AM05 gives a (100)-oriented surface of monoclinic AuIn$_{4}$ intermetallic (C2/m) (9.1 Å thick) a WF of 3.89 eV.
DFT-PBE gives a (010)-oriented surface of orthorhombic YNbSi$_{4}$ (yttrium niobium silicide) (Amm2) (7.3 Å thick) a WF of 4.38 eV.
In experiments on HfN (Fm-3m), the work function is 3.7 eV. DFT-PBEsol predicts that the (001) B1 HfN surface (11.2 Å thick) has a WF of 2.30 eV.
DFT-PBEsol gives a (101)-oriented surface of tetragonal ScMo$_{2}$Ga$_{4}$ intermetallic (I4/mmm) (12.3 Å thick) a WF of 4.62 eV.
Experimentally, Au (Fm-3m) has a work function of 5.31 eV (photoelectric). DFT-PBE predicts that the (0001) 2H-Au surface (9.6 Å thick) has a WF of 5.25 eV.
DFT-PBEsol gives a (001)-oriented surface of tetragonal NiCu intermetallic (P4/nmm) (7.0 Å thick) a WF of 4.69 eV.
DFT-PBEsol gives a (010)-oriented surface of orthorhombic WNbO$_{4}$ (tungsten niobium oxide) (Cmmm) (14.1 Å thick) a WF of 4.95 eV.
Experiment gives TaS2 (P63/mmc) a work function of 5.6 eV. PBE+D3(BJ) predicts that an isolated sheet of 2H-TaS$_{2}$ (thickness of 4 layers) has a WF of 5.97 eV.